DFT results

crystal & symmetry & case & method & remark & result & measured \\
\hline
Mn2B & I4/mcm & - & DFT-LDA & doubtful: it includes the strain energy of another functional's geometry & formation energy from the elements -0.5 eV atom⁻¹ & formation enthalpy = -91.6 kJ/mol (tetragonal, 298 K) \\
Y₂ZrZn & #99 & fixed Sc₂ZrZn cell & DFT-LDA & - & electronic DOS in a window of about ±0.2 eV centered on the Fermi energy 0.954 states/eV per atom; mean Fermi velocity ⟨vF⟩ 2.979 10⁵ m/s & - \\
RhAgCu2 & Pmm2 & - & HSE & without LO-TO splitting & maximum zone-center phonon frequency (no LO-TO splitting) 220 cm^-1 & - \\
Sr₂AuAs & #166 & - & PBEsol0 & doubtful: it includes the strain energy of another functional's geometry & energy difference ΔE with respect to the Fm3̄m phase 67.58 meV per atom & - \\
PbCd3SSe3 & Pmm2 & - & DFT-LDA & - & average volume per atom 29 A^3/atom & - \\
Sc₂AlN₃ & #139 & (001) in-plane biaxial strain of +1% & MACE-MPA-0 (machine-learned potential) & - & average volume per atom 11 A^3/atom & - \\
BaCa2Ag & P4/mmm & - & HSE & - & electronic DOS in a window of about ±0.2 eV centered on the Fermi energy 0.902 states/eV per atom; mean Fermi velocity ⟨vF⟩ 3.304 10⁵ m/s; Hill-averaged shear modulus GH 8.83 GPa; aggregate Young's modulus Y (VRH) 22.58 GPa; second-order elastic constant C11 37.66 GPa; second-order elastic constant C12 2.38 GPa & - \\
AuGeAs₂ & #12 & at a pressure of 10 GPa & GGA-PBEsol & without LO-TO splitting & maximum zone-center phonon frequency (no LO-TO splitting) 217 cm^-1 & - \\
Co₄ZrTaSi₄ & #65 & - & r²SCAN & without LO-TO splitting & maximum zone-center phonon frequency (no LO-TO splitting) 549 cm^-1 & - \\
Cu₂ZnSnS₄ & #121 & - & TASK & - & computed energy band gap 0.7 eV & - \\
TaHfInC & #164 & - & DFT-LDA & - & formation energy from the elements -0.6 eV atom⁻¹ & - \\
Ti5In & P-62m & +1% biaxial strain in the (0001) plane & GGA-PBEsol & - & average volume per atom 18 A^3/atom & - \\
MgZn₃SeTe₃ & #160 & - & r²SCAN & - & lowest zone-center optical phonon frequency (negative if imaginary) 33.41 cm^-1 & - \\
WPtS2Se2 & C2/m & - & r2SCAN+rVV10 & - & ρ 8.198 g/cc; average nearest-neighbor distance ⟨dNN⟩ 2.465 Å; mean bond length at the W site for 6-fold coordination 2.457 Å & - \\
Li₂TlAs & #225 & - & GGA-PBEsol & - & Hill-averaged shear modulus GH 24.42 GPa; aggregate Young's modulus Y (VRH) 61.45 GPa; second-order elastic constant C11 92.61 GPa; second-order elastic constant C12 17.26 GPa; second-order elastic constant C44 18.14 GPa; Poisson's ratio νH in the Hill approximation 0.258 & - \\
Rb₂AgInCl₆ & #225 & fixed Rb₂AgGaCl₆ cell & r²SCAN & - & average nearest-neighbor distance ⟨dNN⟩ 2.715 Å; In-site bond length averaged over the 6 nearest neighbours 2.483 Å & - \\
CuRuCo4Ni4 & P2/m & - & GGA-PBEsol & - & formation energy from the elements 0.1 eV atom⁻¹ & - \\
TiFeCoSi & #216 & fixed CrFeCoSi cell & PBEsol+SOC & - & net magnetic moment μ 0.2 μ_B/atom & unstrained TiFeCoSi (F-43m): saturation moment per atom = 0.3108 μB (magnetometry) \\
RuAu₅ & #65 & - & DFT-LDA & - & net magnetic moment μ 0.0 μ_B/atom & - \\
PbO₂ & #58 & - & HISS & - & computed energy band gap 1.2 eV & PbO2 (β, P42/mnm): optical gap = 1.7 eV \\
Hf₂Ta₂CN₃ & #65 & fixed Hf₂Zr₂CN₃ cell & r²SCAN & - & computed energy band gap 0.0 eV & - \\
TiMoS₄ & #160 & - & r2SCAN+D3(BJ) & - & ρ 4.107 g/cc; average nearest-neighbor distance ⟨dNN⟩ 2.412 Å; cell parameter a 3.244 Å; unit cell dimension c 36.20 Å; Ti-site bond length averaged over the 6 nearest neighbours 2.408 Å & - \\
SiSn & #199 & - & WC & - & electronic DOS in a window of about ±0.4 eV centered on the Fermi energy 0.386 states/eV per atom & - \\
Ta5W3 & Cmmm & - & r²SCAN & - & cell parameter a 6.493 Å; b 9.164 Å; unit cell dimension c 4.596 Å; ρ 17.69 g/cc; average nearest-neighbor distance ⟨dNN⟩ 2.804 Å & - \\